In the lab, Mo0.25W0.75S2 (alloy, P63/mmc) shows an optical gap of 1.9 eV (1 layer, reflectance contrast at room temperature). When W₃MoS₈ (P6̄m2) (on the lattice of W3MoSe8) is calculated with rVV10, the calculated VBM–CBM gap is 0.2 eV.
We ran PBE+D3 on CdZn₅S₆ (P3m1) and found that its calculated VBM–CBM gap is 1.6 eV.
When Ba₃SeTe₂ (P6̄m2) (on the lattice of Pb3SeTe2) is calculated with PBEsol, the calculated VBM–CBM gap is 1.2 eV.
When RbNa₃O₂ (P3̄m1) (on the lattice of RbAg3O2) is calculated with r²SCAN+D3(BJ), the calculated VBM–CBM gap is 0.5 eV.
We ran r²SCAN+rVV10 on GaB₂As₂P (Amm2) and found that its calculated VBM–CBM gap is 0.2 eV.
We ran PBE on RuCoNiSi₆ (P3m1) (+0.75% biaxial strain in the (0001) plane) and found that its calculated VBM–CBM gap is 0.0 eV.
Measurements on In2O3 (cubic, Ia-3) find a band gap of 2.8 eV (direct). When In2O3 (R-3) is calculated with HSE06@PBE, the calculated VBM–CBM gap is 2.7 eV.
Experimentally, Al3GaN4 (alloy, P63mc) has a band gap of 5.2 eV (film, doped, 295 K, photoluminescence). We ran GW (G0W0 from PBE) on Al₃GaN₄ (Pm3̄m) (at 8 GPa) and found that its calculated VBM–CBM gap is 3.6 eV.
When Ga₂Cu (P3̄m1) (on the lattice of Al2Cu) is calculated with PW91, the calculated VBM–CBM gap is 0.0 eV.
In experiments on unstrained NbN (δ, cubic, Fm-3m), the band gap is 0 eV (a metal, no gap). We ran WC on WC-type niobium mononitride (-1.6% biaxial strain in the (10-10) plane) and found that its calculated VBM–CBM gap is 0.0 eV.
When Co5Cu (P-62m) (+3.6% uniaxial strain along [1-100]) is calculated with PBEsol, the calculated VBM–CBM gap is 0.0 eV.
We ran PBE on CaF2-type nickel disilicide (-3% uniaxial strain along [110], other dimensions held) and found that its calculated VBM–CBM gap is 0.0 eV.